DFT results

With RPBE+D3, we obtain for CuSnO2 (space group P4mm) a D(E) averaged from about 0.2 eV below to about 0.2 eV above EF of 0.389 states/eV per atom and a ⟨vF⟩ of 3.511 10⁵ m/s.
With DFT-PBEsol, we obtain for the Y2HfGeO7(010) surface (space group Cm) (d_slab = 4.6 Å) an average nearest-neighbor distance of 1.900 Å, a slab thickness between the outermost nuclei of 3.348 Å and a shortest interatomic distance of 1.735 Å.
Calculations on Vac_N^{0} (next to 3 Ga and 1 Sc) in ScGaAl2N4 (space group P3m1) (32 atoms per supercell) with PBE0 yield a theoretical widest band gap in the vicinity of the Fermi level of 1.229 eV and a theoretical gap between the highest occupied and lowest unoccupied levels of 0.000 eV.
Calculations on Y2TaNbO8 (space group C2) with HSE06@PBE yield a theoretical widest band gap in the vicinity of the Fermi level of 5.653 eV and a theoretical gap between the highest occupied and lowest unoccupied levels of 5.653 eV.
With SevenNet-l3i5 (machine-learned potential), we obtain for S substituting for Te (next to 1 Te) in BaThTe4 (space group C2/m) (1 in 24) a substitutional energy of -0.3 eV.
Calculations on a neutral C interstitial in MoN (space group P63/mmc) (32-atom cell) with DFT-PBE yield a D(E) averaged from about 0.4 eV below to about 0.4 eV above EF of 0.372 states/eV per atom.
Calculations on the TaMoN(100) surface (space group P4/nmm) (d_slab = 6.2 Å) with SevenNet-0 (machine-learned potential) yield an E_surf of 2.4 J m-2.
With optB88-vdW, we obtain for ZrSiC2 (space group R3m) a CBM effective mass of 0.48 mₑ.
Calculations on O_N (site 2 of 2) in In3NP2 (space group Pm) (1 out of 4) with DFT-r2SCAN yield a substitutional energy of -2.4 eV.
With r2SCAN+rVV10, we obtain for W_Ti in D019 Ti3Ga (space group P63/mmc) (1 out of 18) (remark: doubtful: it includes the strain energy of another functional's geometry) a substitutional energy of 0.5 eV.
Calculations on Ge2Si (space group Pm) with rVV10 yield a theoretical widest band gap in the vicinity of the Fermi level of 0.390 eV and a theoretical gap between the highest occupied and lowest unoccupied levels of 0.390 eV.
Calculations on the Zn2HfSnO6(010) surface (space group P21/c) (d_slab = 5.4 Å) with DFT-PBEsol yield an electron affinity (EA) of 4.7 eV.
With LAK, we obtain for C_Si^{0} (site 1 of 2) in Ge5Si2C (space group P3m1) (32 atoms per supercell) a D(E) averaged from about 0.4 eV below to about 0.4 eV above EF of 0.081 states/eV per atom.
Calculations on a 2D sheet of AsNbS4 (space group Cm) (number of layers: 1) with PBE+D3(BJ) (remark: doubtful) yield a D(E) averaged from about 0.2 eV below to about 0.2 eV above EF of 0.128 states/eV per atom.
With DFT-PBE, we obtain for monoclinic cupric fluoride an average volume per atom of 12 Å3/atom. In the lab, CuF2 (P21/c) shows a volume of 11.57 Å³/atom (diffraction).
Calculations on CdTiO3 (space group R32) with DFT-PBEsol yield a mean electronic dielectric constant ε∞ of 6.497 and a polarization-averaged long-wavelength refractive index of 2.549.
Calculations on a film, in (10-10) orientation, of gallium(III) phosphide (GaP) (approximately 10 Å thick, with Sb on the outermost P sites) with AM05 (remark: doubtful) yield a WF of 3.6 eV.
Calculations on Mo8MnCoPt2Ni4 (space group I4/mmm) with DFT-r2SCAN yield a D(E) averaged from about 0.4 eV below to about 0.4 eV above EF of 0.673 states/eV per atom, a spin polarization near the Fermi level of 9.59 %, a max. atomic spin moment ms of 1.558 μ_B and an alloy formation enthalpy from the P4/mmm parent compounds Mo4CoPtNi2 and Mo4MnPtNi2 of -3.756 meV/atom.
With DFT-PBEsol, we obtain for the L10 CoPt(110) surface (space group P4/mmm) (d_slab = 11.3 Å) an E_surf of 2.6 J m-2.
Calculations on a (111) film of CoSi2 (about 12 Å thick, with Cu for the outermost Si) with DFT (LDA) yield a D(E) averaged from about 0.2 eV below to about 0.2 eV above EF of 0.448 states/eV per atom.
With revPBE, we obtain for the InGaNAs(11-20) surface (space group P3m1) (d_slab = 7.4 Å) (remark: doubtful: it includes the strain energy of another functional's geometry) an E_surf of -0.2 J m-2.
With DFT-r2SCAN, we obtain for the (001) surface of LaNbO4 (space group I41/a) (8.8 Å film) an ionization potential of 7.1 eV.
Calculations on a 2D sheet of CdI2-type hafnium disulphide (N = 3 layers) with DFT-PBE yield an electron affinity (EA) of 5.3 eV.
With r2SCAN+D3(BJ), we obtain for a 2D sheet of Ga2SeS (space group P63mc) (N = 3 layers) a CBM effective mass of 0.43 mₑ.
With PET-OMat-S (machine-learned potential), we obtain for the (100) surface of orthorhombic ZnGeN2 (space group Pna21) (8.2 Å film) an E_surf of 1.5 J m-2.
Calculations on the (100) surface of Pb5S4Se (space group C2/m) (12.3 Å film) with DFT-r2SCAN yield an average nearest-neighbor distance of 2.777 Å, a slab thickness between the outermost nuclei of 10.91 Å and a shortest interatomic distance of 2.682 Å.
Calculations on a (11-20)-oriented surface of indium(III) nitride (InN) (d_slab = 7.2 Å) with HSEsol yield a theoretical bandgap energy of 1.2 eV. Experimentally, bulk InN (P63mc) has a band gap of 0.7 eV (photoluminescence).
Calculations on Ga2AlAs2Sb (space group Pmn21) with DFT-PBEsol yield an average volume per atom of 25 Å3/atom.
Calculations on a film, in (110) orientation, of indium(III) antimonide (InSb) (approximately 11 Å thick, with Bi on the outermost Sb sites) with PBE0@PBE yield an electron affinity (EA) of 3.1 eV.
Calculations on Be_Al (next to 4 As) in Al3As2Sb (space group P3m1) (3.7% Be-doped) with DFT-PBE yield a unit-cell edge length a of 4.139 Å, a length of lattice vector c of 10.26 Å, a mean dopant-site bond length (CN = 4) of 2.351 Å and a lattice volume change on a per-atom basis of -1.222 %.
With DFT-PBE, we obtain for the WC-type niobium mononitride(11-20) surface (d_slab = 8.8 Å) a WF of 4.1 eV. Experimentally, NbN (phase not stated) has a work function of 3.92 eV.
Calculations on MoSSe (space group P-6m2) with PBE+D3(BJ) yield a theoretical widest band gap in the vicinity of the Fermi level of 0.651 eV and a theoretical gap between the highest occupied and lowest unoccupied levels of 0.651 eV. Experimentally, MoSSe (P3m1) has an optical gap of 1.78 eV (film, 1 layer, 0 K, photoluminescence of the neutral exciton).